InAl₃B₂N₆ [P1] | GGA-PBEsol | mean electronic dielectric constant ε_∞: 5.349 | zero-frequency electronic refractive index (directional average): 2.313
VTi₃O₈ [Pm], neutral O vacancy (site 6 of 8), relative to the pure elements, supercell of 24 atoms | GGA-PBE | defect formation enthalpy ΔH_f: 5.80 eV
NbTaCS [Imm2], (010)-oriented surface, 7.9 Å slab | MACE-MPA-0 (machine-learned potential) | γ_surf: 1.57 J/m^2
Janus SnSSe [P3m1], sheet, 3 layers | rev-vdW-DF2 | hole eff. mass (directional harmonic avg.): 0.415 m0
ordered Hf₀.₅Zr₀.₅S₂ [C2/m], two-dimensional (2D) nanosheet, 1-layer | PBE+D3(BJ) | cleaving energy: 0.40 J/m^2
bulk Janus 3R-MoSSe | PBE+D3(BJ) | calculated band gap: 0.66 eV [observed: MoSSe (P3m1): optical gap 1.68 eV (film, 1 layer, photoluminescence)]
SnCSi₆ [R3m] | r2SCAN+rVV10 | electronic DOS in a window of about ±0.2 eV centered on the Fermi energy: 0.066 states/eV per atom
lonsdaleite-type tin, (0001)-oriented surface, d_slab = 7.6 Å, hydrogen termination | GGA-PBEsol | valence band maximum below the vacuum level: 4.58 eV
FeCrTe₂ [Imm2], (010)-oriented surface, 11.4 Å slab | GGA-PBE | γ_surf: 0.62 J/m^2
WNbSe₄ [P6̄m2], Cl substituting for Se (next to 3 W), 1-in-16 replacement | rev-vdW-DF2 | electronic DOS in a window of about ±0.4 eV centered on the Fermi energy: 0.424 states/eV per atom
elemental mercury (Hg) [P6/mmm] | PET-OMat-S (machine-learned potential) | atomic volume: 32.0 Å³ per atom [observed: Hg (P21/c): volume 45.13 Å³/atom (diffraction)]
Al₆As₄SbP [C222] | PET-MAD-S 1.6+D3(BJ) (machine-learned potential) | bulk elastic modulus: 68 GPa
ordered Mo₀.₅W₀.₅N [P3m1], S substituting for N (site 2 of 4), 1-in-16 replacement | GGA-PBE | lattice constant a: 2.886 Å | c-axis lattice parameter: 11.61 Å | average nearest-neighbor distance at the 6-coordinate dopant site: 2.321 Å | relative change in mean atomic volume: 2.835 %
TaWN2 [Pmn21], (100) surface, 6.1 Å film | GGA-PBEsol | work function: 4.14 eV
Ag₂Pd, (001) thin film, slab thickness ca. 9 Å, Miller indices {110} in the underlying cubic lattice, Au substitution at the outermost Ag positions | DFT-LDA | DOS(E_F): 0.336 states/eV per atom
MgCaH₄ [P2₁/m], (100)-oriented surface, 17.3 Å slab | GGA-PBE | γ_surf: 0.70 J/m^2
sodium tetrachlorobismuthate (NaBiCl₄) [C2/m], two-dimensional (2D) nanosheet, 2L | HSEsol | calculated minimum vertical band gap: 3.803 eV
ordered Zr₀.₅Ti₀.₅O₂ [P2₁2₁2], (010)-oriented surface, 7.7 Å slab | GGA-PBEsol (remark: doubtful: it includes the strain energy of another functional's geometry) | γ_surf: 1.37 J/m^2
α-gold monoselenide [C2/m], two-dimensional (2D) nanosheet, 2L | PBE+D3(BJ) | cleaving energy: 0.53 J/m^2
CoRuSi₂ [P2₁], (100)-oriented surface, 9.1 Å slab | optB88-vdW (remark: doubtful: it includes the strain energy of another functional's geometry) | γ_surf: 2.44 J/m^2
Be₄AgLi₃P₄ [I4mm], neutral P vacancy (site 1 of 3), 24-atom supercell | RPBE | calculated largest spacing between adjacent energy levels near the Fermi level: 0.418 eV | calculated energy separation between the highest filled and lowest empty states: 0.000 eV
Ga₃Te₂Se [Cm], two-dimensional (2D) nanosheet, 2L | PBE+D3(BJ) | cleaving energy: 0.33 J/m^2
Al3GaTeSe3 [Cm] | r2SCAN+rVV10 (remark: doubtful: it includes the strain energy of another functional's geometry) | heat of formation: -0.69 eV/atom
ordered HgS₀.₆Te₀.₄ [R3m] | r2SCAN meta-GGA | lattice constant a: 4.370 Å | c-axis lattice parameter: 53.84 Å | crystal density: 7.577 g/cc | mean nearest-neighbour distance: 2.615 Å | minimum nearest-neighbour distance: 2.538 Å